Calculations on SrCa₃Zn₂ in P4mm, No. 99 with GGA-PBEsol yield an atomic volume of 30.5 Å³/atom.
Calculations on Zn₄S₂SeTe in Amm2, No. 38 with PBEsol+D3(BJ) (remark: without LO-TO splitting) yield a highest optical phonon frequency at Γ of 334 cm⁻¹.
With LDA, we obtain for BaZrO3 in R-3 an atomic volume of 15.7 Å³/atom. Measurements on BaZrO3 (Pm-3m) find a volume of 14.73 Å³/atom (diffraction).
With vdW-DF3-opt2, we obtain for InGaAl3N5 in R3m (remark: doubtful: it includes the strain energy of another functional's geometry) a heat of formation of -1.00 eV atom⁻¹.
With GGA-PBEsol, we obtain for Mo₂W₅ in R3̄m, No. 166 a ρ(300 K) of 5.7 μΩ·cm.
With GGA-PBEsol, we obtain for Ta₃Au₂ in I4/mmm, No. 139 an atomic volume of 17.2 Å³/atom.
With PET-OMAD-S (machine-learned potential), we obtain for Hg5SSe4 in R3m a polycrystalline shear modulus in the Voigt-Reuss-Hill approximation of 13.56 GPa, a Young's modulus (Voigt–Reuss–Hill average) of 37.38 GPa, an elastic constant C11 of 75.11 GPa, an elastic constant C12 of 41.34 GPa, an elastic constant C13 of 36.32 GPa and an elastic constant C33 of 80.42 GPa.
With PET-OMat-S (machine-learned potential), we obtain for TaIrPtNi in I4̄m2, No. 119 (remark: without LO-TO splitting) a highest optical phonon frequency at Γ of 195 cm⁻¹.
With GGA-PBEsol, we obtain for CsNaZnS₂ in C2/c, No. 15 an atomic volume of 25.7 Å³/atom.
Calculations on Zr₂TiC₃ in I4/mmm, No. 139 with PET-OMat-S (machine-learned potential) yield an atomic volume of 12.2 Å³/atom.
With r²SCAN, we obtain for Zr₂PdNi₃In₂ in P4̄m2, No. 115 an average DOS within approximately ±0.2 eV of the Fermi level of 0.716 states/eV per atom.
Calculations on TaRu₃Ga₂ in P4/mmm, No. 123 with r²SCAN+SOC yield a heat of formation of -0.50 eV atom⁻¹.
With r²SCAN, we obtain for Mg₂LaHgP₃ in P6₃/mmc, No. 194 (-1.2% strain applied along the [112̄0] axis) an atomic volume of 24.0 Å³/atom.
Calculations on RbBiSe2 in R-3m with SevenNet-l3i5 (machine-learned potential) yield a bulk modulus B_0 of 26 GPa.
With PET-MAD-S 1.6 (machine-learned potential), we obtain for Ag2GeSeTe2 in Cmc21 (remark: without LO-TO splitting) a highest optical phonon frequency at Γ of 229 cm⁻¹.
With GGA-PBEsol, we obtain for Al₅PN₂Sb₂ in Imm2, No. 44 an average DOS within approximately ±0.2 eV of the Fermi level of 0.310 states/eV per atom.